Computed values

| Compound | Space group | Case | Functional | Calculated band gap [eV] | experiment |
|---|---|---|---|---|---|
| Zr4NiCu | No. 124 | - | HSE06 | 0.00 | - |
| Nb5VMo6Si4 | C2 | - | r²SCAN+D3(BJ) | 0.00 | - |
| K2MgSnTe4 | No. 121 | (100) surface plane, d_slab = 8.6 Å | PBEsol+D3(BJ) | 1.50 | - |
| ZrAu2 | - | (100) film, about 7 Å thick, with Pd for the outermost Au | BLYP | 0.00 | - |
| ScIrO4 | No. 14 | (010) surface plane, d_slab = 7.6 Å | PBEsol | 0.00 | - |
| Y3Cu4Zn2 | No. 12 | (010) surface plane, d_slab = 8.5 Å | HSEsol | 0.00 | - |
| Cs2MoOF5 | No. 107 | - | RS-DDH | 6.08 | - |
| Ca2AgCu2 | No. 15 | (010) surface plane, d_slab = 5.6 Å | LDA | 0.00 | - |
| Hf2CBi | P63/mmc | (11-20) surface, 3.4 Å film | HSE06 | 0.00 | - |
| NbTe2 | No. 194 | nanosheet, 3-layer slab | LDA (VWN) | 0.00 | bulk NbTe2 (C2/m): band gap 0 eV (a metal, no gap) |
| AlSb | No. 136 | (100) surface plane, d_slab = 11.2 Å | HISS+SOC | 0.77 | bulk AlSb (phase not stated): band gap 1.6 eV (indirect, conduction minimum at X) |
| AcZn2VN4 | No. 121 | (100) surface plane, d_slab = 13.4 Å | HSE06 | 1.65 | - |